Simulation summary

crystal, space group, case, measured, functional, enthalpy of formation [eV/atom]
NiBeB, Pnma, -, -, r2SCAN, -0.15
BaTiAs2, Cccm, -, -, r2SCAN, -1.04
AlSiSe3, P-31m, -, -, r2SCAN+rVV10, -0.72
Mg3IrO5, Pmn21, -, -, r2SCAN, -2.25
TcClF3, Imm2, -, -, r2SCAN+rVV10, -2.01
Ba23Ca17O40, P3, no spin, -, r2SCAN, -2.89
V3O4, C2/c, -, -, r2SCAN+U, -2.34
HfVB4, Pbam, -, -, r2SCAN, -0.80
RbFe(CO3)2, R-3, -, -, r2SCAN+U, -1.74
CaAg2VO4, P-1, no spin, -, r2SCAN+U, -2.03
Cu2C, Cmmm, -, -, r2SCAN, 0.53
TiRuS3, P21/m, -, -, r2SCAN+rVV10, -1.15
Ag2GeS3, Cmc21, no spin, "Ag2GeS3 (Cmc21): formation enthalpy -198 kJ/mol (298 K, EMF)", r2SCAN+rVV10, -0.28
Sr2YF7, P63/mmc, -, -, r2SCAN, -4.23
TaPd2Ge3, Cmcm, -, -, r2SCAN, -0.08
In5AlO4, P-3m1, -, -, r2SCAN, -1.57
Na2HfS3, C2/m, -, -, HSE06, -1.63
MgNb2O6, Pbcn, -, "formation enthalpy -2576 kJ/mol (powder, DSC heat of reaction of MgO with Nb2O5)", r2SCAN, -2.99
Ba3RhAs3, P63, -, -, r2SCAN, -0.96
BaReO3, Pm-3m, -, -, HSE06, -2.14
SnSiO4, Pnma, -, -, r2SCAN+rVV10, -2.39
VNi8As2, Immm, -, -, PBEsol, -0.23
In3C, Pmma, -, -, r2SCAN, 0.03
CdGeAs2, P-4m2, -, CdGeAs2 (I-42d): formation enthalpy -0.168 eV/atom, r2SCAN+rVV10, -0.06